Simulation summary

CuAl2O4 spinel by vdW-DF3-opt2 -> E_form -2.5 eV per atom [lab value: formation enthalpy -1824 kJ/mol, or -2.701 eV/atom (powder, DSC of the reaction with CO)]
body-centered cubic Ag3PO4 by revPBE -> E_form -1.0 eV per atom [lab value: formation enthalpy -1005 kJ/mol (298 K)]
bcc Mo by vdW-DF3-opt2 -> mean atomic volume 16 Å³ per atom [lab value: volume 15.59 Å³/atom (diffraction)]
Fe4O5 (Cmcm, #63) by PBEsol, at 300 K with vibrations, on the crystal relaxed again in that -> mean atomic volume 10 Å³ per atom [lab value: volume 9.94 Å³/atom (diffraction)]
alpha-Mg3Bi2 (P-3m1, #164) by revPBE+D3 -> bulk modulus K 44 GPa [lab value: bulk modulus 37 GPa (trigonal CaAl2Si2-type, 300 K, equation of state fit to powder XRD)]
anatase TiO2 (I41/amd) by HSEsol -> ω_max(Γ) with LO-TO splitting 901 1/cm
Y3Fe5O12 garnet, geometry: r2SCAN+U by LC-ωPBE -> theoretical Eg 8.4 eV [lab value: band gap 3.0 eV]
Ba2GdInTe5 (Cmc21) by BLYP -> theoretical Eg 0.7 eV
CoP (Pnma) by MS2 -> local spin moment on Co 0.30 μ_B
diamond cubic Si, structure from r2SCAN relaxation by G0W0@HSE06 -> theoretical lowest direct bandgap 3.59 eV [lab value: smallest direct gap 3.4 eV (diamond, approximate)]
MnIrSn (F-43m) by B3LYP -> local spin moment on Mn 4.14 μ_B
phenacite-type Li2MoO4 by DFT-r2SCAN -> longitudinal sound velocity 4.82 km/s, shear-wave speed 2.44 km/s, Debye temp. 338 K